First-principles data

a search for surface states (r²SCAN) run on Al4Ge3O12 [P2/m, no. 10] (remark: may differ on a face or cut of like energy) finished: calculated intrusion of empty surface bands into the bulk gap = 0.43 eV, calculated intrusion of filled surface bands into the bulk gap = 0.31 eV, calculated part of the energy gap Eg taken up by surface states = 0.74 eV
r²SCAN run on Sc3AgSb2Te2 [R3m] finished: shear modulus G = 21 GPa, Young's modulus = 56 GPa
r²SCAN+rVV10 run on NaPt2Al [P4/mmm, no. 123] finished: bulk modulus K = 108 GPa
G₀W₀@r²SCAN run on Li2SnTeO6 [Pnn2], atoms: as cut finished: quasi-particle gap from single-shot GW = 5.12 eV; vs measured: band gap 4.0 eV
an estimate of Ce³⁺'s light (r²SCAN+U ΔSCF and a learned potential's force constants) run on NaY2F7 [R-3m, no. 166] finished: estimated Stokes shift of the Ce³⁺ emission = 0.18 eV, est. emission FWHM per band (Ce³⁺ doublet, 300 K) = 169 meV
r²SCAN, against HSE06's band edges run on SrTi3O7 [Cm, no. 8], point defect H_i finished: donor ionization energy ΔED from the conduction band edge = 0.29 eV, trap depth of the deepest defect level, relative to the nearest band edge = 0.29 eV, defect formation energy of the +1 hydrogen interstitial at the valence band edge with respect to gaseous H2 = -2.48 eV
r²SCAN run on Ag3HgRu4O12 [R3m, no. 160] finished: net spin moment = 0.3 μ_B/atom
G₀W₀@r²SCAN run on H2SiCO [P-62m, no. 189] finished: offset of the lowest direct bandgap above the fundamental bandgap in one-shot GW before excitonic corrections = 0.00 eV
r²SCAN run on Ca3Lu2Ge3O12 [Ia-3d, no. 230] finished: mean atomic volume = 13 Å³ per atom
AMSET in r²SCAN with spin-orbit coupling run on Lu6Y4Te15 [C2/m, no. 12], temperature: 300, carriers: electrons, doping: 19 finished: μn at 300 K from AMSET = 35 cm²/Vs, n-type Seebeck coefficient S (10¹⁹ cm⁻³, 300 K, AMSET) = -317 μV/K, (S²σ)_max (n-type, T = 300 K, AMSET) = 16.9 μW/(cm K²)
r²SCAN run on Hf26N35 [C2/m, no. 12], point defect H_i finished: H–host binding energy for a single guest atom = 2.58 eV, ΔV on adding one H atom = -0.4 Å³, change in the cell's net magnetic moment due to a single hydrogen interstitial = -1.6 Bohr magnetons
r²SCAN run on Hf5Ge2Si3O20 [I-4, no. 82] finished: formation enthalpy = -3.2 eV per atom